When Ti₂PtAl₃ (#65) (+1.5% shear strain between [100] and [010]) is calculated with r2SCAN, the calculated bandgap is 0.00 eV. When In₆S₇ (#11) (-1.5% biaxial strain in the (010) plane) is calculated with r2SCAN, the calculated bandgap is 0.31 eV. In the lab, unstrained In6S7 (P21/m) shows a band gap of 0.93 eV (optical band-edge spectroscopy). When ordered In₀.₂₅Al₀.₇₅As (#47) is calculated with PBEsol, the calculated bandgap is 0.00 eV. When zinc-blende ZnSe (F-43m) is calculated with HSEsol, the calculated bandgap is 2.36 eV. Measurements on it find a band gap of 2.7 eV (p-type). We ran LDA on InF₃ (#167) (-1.5% biaxial strain in the (0001) plane) and found that its calculated bandgap is 3.98 eV. Measurements on unstrained InF3 (R-3c) find a band gap of 8.2 eV. We ran HSE06 on Li₅HCl₄ (#139) and found that its calculated bandgap is 5.89 eV. We ran HSE03 on Ta₅Rh (#65) (+3% uniaxial strain along [100], other dimensions held) and found that its calculated bandgap is 0.00 eV. When ZrP₂O₆H₂ (#164) (-0.8% biaxial strain in the (0001) plane) is calculated with LDA, the calculated bandgap is 4.40 eV. When TiPt₂Al (#225) is calculated with HSE12s, the calculated bandgap is 0.00 eV. When Na₂TiF₆ (#162) is calculated with DD-PBE0, the calculated bandgap is 10.37 eV. When C10H7F2N3O (P-1) (at 2 GPa) is calculated with HSE03, the calculated bandgap is 3.85 eV. We ran HSE06 on ordered YSc₀.₅Al₀.₅N₂ (#12) and found that its calculated bandgap is 1.29 eV. We ran HSE06+D3 on CdI2-type SiS2 (P-3m1) and found that its calculated bandgap is 2.26 eV. When Mg₂ZrPbO₆ (#146) is calculated with HSE06, the calculated bandgap is 3.97 eV. We ran mTASK on palmierite-type Ba₃Nb₂O₈ (-1% biaxial strain in the (0001) plane) and found that its calculated bandgap is 6.29 eV. When In₃AsSb₂ (#8) (+1.6% uniaxial strain along [010], other dimensions held) is calculated with HSE06, the calculated bandgap is 0.00 eV. When RbLi2LaCl6 (R-3) is calculated with DD-RSH-CAM, the calculated bandgap is 8.97 eV. We ran EV93 on MnS2 (Fmm2) and found that its calculated bandgap is 0.00 eV. Experiment gives MnS2 (Pa-3) a band gap of 2.0 eV (approximate value quoted from Zhou et al.). We ran HSE06@PBE on ordered In₀.₁₂₅Ga₀.₈₇₅Se₀.₈₇₅S₀.₁₂₅ (#156) (at 4.5 GPa) and found that its calculated bandgap is 1.43 eV. When NbTi₂SSe₅ (#156) (+3% biaxial strain in the (0001) plane) is calculated with r2SCAN, the calculated bandgap is 0.00 eV. We ran HSE06 on Ga5NPAs3 (P1) (Cm order with 37% unlike pairs) and found that its calculated bandgap is 0.72 eV. When Pb₂CaNP (#123) is calculated with HSE06, the calculated bandgap is 0.00 eV. When YWF₆ (#225) (+1% biaxial strain in the (001) plane) is calculated with SCAN+rVV10, the calculated bandgap is 0.00 eV. When C₁₄H₆Mn₂O₆ (#2) (at 6 GPa) is calculated with rVV10, the calculated bandgap is 2.27 eV.